DFT results

Q: What does PBE give for LaPd2Sb2 [P4/nmm]?
A: The N(E) within ~0.2 eV of EF is 0.391 states/eV per atom.

Task: estimate the PBEsol result for the RuNiSi4(101) surface [P4/mmm] (film thickness 9.5 Å).
Answer: vacuum work function 5.03 eV

Task: estimate the HSE06 result for MnBi2Se2Te2 [R-3m].
Answer: computed VBM–CBM gap 1.23 eV

Q: What does PBEsol give for InGa3Se2S2 [P3m1] (remark: doubtful: it includes the strain energy of another functional's geometry)?
A: The enthalpy of formation is -0.57 eV per atom.

Task: estimate the PBEsol result for Al substituting for Hf in HfAu2 [I4/mmm] (1 in 9).
Answer: substitution energy 0.66 eV

Q: What does HSE06@PBE give for a neutral hydrogen interstitial (H_i) in ZnAl2O4 spinel [Fd-3m] (28-atom simulation cell)?
A: The computed electronic gap between occupied and empty levels is 2.026 eV, the total spin magnetic moment of the cell is 1 Bohr magnetons and the largest local spin magnetic moment μ_spin is 0.198 Bohr magnetons.

Task: estimate the PBE result for arsenic on the oxygen site (As_O) (site 2 of 2) in Al2CO [Ima2] (substituted fraction x = 1/8) (remark: doubtful).
Answer: total spin magnetic moment of the cell 0.312 Bohr magnetons and largest local spin magnetic moment μ_spin 0.082 Bohr magnetons

Task: estimate the PBE+D3(BJ) result for β-GaTe.
Answer: V/N 29.9 Å3/atom
Experimentally, GaTe (C2/m) has a volume of 29.94 Å³/atom (diffraction).